Computed values

| Crystal | Space group | Case | Method | Volume per atom [A^3/atom] | experiment |
|---|---|---|---|---|---|
| BaMg₂Au₂ | I4/mmm | - | GGA-PBEsol | 24.5 | - |
| Al2BP2As | P3m1 | -1.5% biaxial strain in the (10-10) plane | PET-MAD-S 1.6+D3(BJ) (machine-learned potential) | 17.7 | - |
| ordered MgS₀.₅Te₀.₅ | R3m | ε_biax = +3% in the (0001) plane | GGA-PBEsol | 28.5 | - |
| SrZnO₂ | R-3m | - | HSE | 18.9 | SrZnO2 (Pnma): volume = 13.90 Å³/atom (diffraction) |
| Zn₃SSeTe | Imm2 | - | GGA-PBEsol | 23.0 | - |
| ordered FeSi₀.₅Ge₀.₅ | P4/mmm | - | r²SCAN | 10.9 | - |
| ordered Mg₀.₇₅Zn₀.₂₅Se | Amm2 | ε_biax = -2% in the (010) plane | optPBE-vdW | 26.8 | - |
| Ca₃N₂ | C2/m | - | PET-MAD-S 1.6 (machine-learned potential) | 17.1 | - |